1. tetragonal Na₅Al₃F₁₄ (space group No. 128): B3LYP formation energy -3.55 eV per atom [experiment: formation enthalpy = -7580 kJ/mol (298 K, thermochemical tables)]
2. chalcopyrite magnesium silicon diphosphide, structure from r2SCAN relaxation: DFT-HSE06 computed least direct gap 2.00 eV [experiment: band gap = 2.03 eV (chalcopyrite, 298 K, pseudodirect, E perpendicular to c, photoconductivity)]
3. corundum-type Ti2O3 (space group R-3c): r²SCAN+D4 formation energy -3.22 eV per atom [experiment: formation enthalpy = -1519 kJ/mol (298 K)]
4. rutile tin(IV) oxide (space group No. 136): DFT-HSE06 volume 12.0 Å³ per atom [experiment: volume = 11.92 Å³/atom (diffraction)]
5. trigonal barium magnesium tantalum oxide (Ba₃MgTa₂O₉) (space group No. 164): PBE+D3 static dielectric constant 30.6 [experiment: static permittivity = 25 (polycrystal, microwave permittivity)]
6. zinc-blende magnesium monosulfide: r²SCANh computed band gap 4.73 eV
7. Cs2Ba3(P2O7)2 (space group P212121), on the r2SCAN structure: DFT-HSE06 computed band gap 6.59 eV
8. Cr3Si-type Mo₃Al: r²SCAN0 lattice constant a 4.911 Å [experiment: a = 4.95 Å (A15)]
9. chalcopyrite CdSnP2 (space group I-42d): DFT (LDA) formation energy -0.08 eV per atom [experiment: formation enthalpy = -89.8 kJ/mol]
10. L12 PtCu₃: AM05 lattice constant a 3.664 Å [experiment: a = 3.717 Å (cubic)]
11. MoOCl2 (space group C2/m): DFT-PBEsol formation energy -1.42 eV per atom [experiment: formation enthalpy = -126 kcal/mol (298 K)]
12. rhombohedral BiI3 (space group R-3), on the r2SCAN+rVV10 structure: G0W0@HSE06 computed least direct gap 3.68 eV [experiment: smallest direct gap = 1.96 eV (single crystal, spectroscopic ellipsometry)]
13. tetragonal EuPd₂Si₂ (space group No. 139): HSEsol lattice constant a 4.225 Å, lattice constant c 9.831 Å [experiment: a = 4.24, c = 9.863 Å (300 K, powder X-ray diffraction)]
14. monoclinic BaIn₂O₄ (space group No. 14), structure from r2SCAN relaxation: LC-ωPBE computed band gap 7.94 eV [experiment: band gap = 2.8 eV (monoclinic, powder, diffuse reflectance)]
15. β-cadmium diphosphide: revPBE lattice constant a 5.409 Å, lattice constant c 20.122 Å [experiment: a = 5.29, c = 19.74 Å (tetragonal, ZnP2 type)]
16. C15 GdRh₂: vdW-DF3-opt2 lattice constant a 7.511 Å [experiment: a = 7.514 Å (MgCu2 type, Gd-rich sample)]
17. SmRh2 (space group Fd-3m): r²SCANh (remark: 4f moments left out) net magnetic moment 0.00 μB per atom [experiment: saturation moment per atom = 0.177 μB (cubic Laves)]
18. trigonal Te (space group P3121): DFT-HSE06 lattice constant a 4.616 Å, lattice constant c 5.818 Å [experiment: a = 4.45, c = 5.95 Å (hexagonal, helical chains, 295 K)]
19. cubic boron monophosphide: B3LYP formation energy -0.47 eV per atom [experiment: formation enthalpy = -0.629 eV/atom (cubic, 295 K, from violet phosphorus)]
20. HfGeO4 (space group I41/a): revPBE+D3 lattice constant a 4.882 Å, lattice constant c 10.567 Å [experiment: a = 4.849 Å (scheelite, X-ray diffraction)]
21. o-lithium tetrahydridoborate: BLYP (remark: it relaxed far from the starting structure) formation energy -0.40 eV per atom [experiment: formation enthalpy = -45 kcal/mol (298 K)]
22. TlBiTe2 (space group R-3m), on the r2SCAN+rVV10 structure: r²SCAN0 computed least direct gap 1.33 eV
23. orthorhombic dicalcium cuprate (Ca₂CuO₃) (space group No. 71): DFT-r2SCAN spin moment of Cu 0.47 μB [experiment: ordered moment = 0.09 μB (quasi one-dimensional corner-sharing Cu-O chain structure, single crystal, for Cu, zero-field muon spin relaxation)]
24. monoclinic sodium triborate (NaB₃O₅) (space group No. 14): DFT-HSE06 volume 11.3 Å³ per atom [experiment: volume = 11.12 Å³/atom (diffraction)]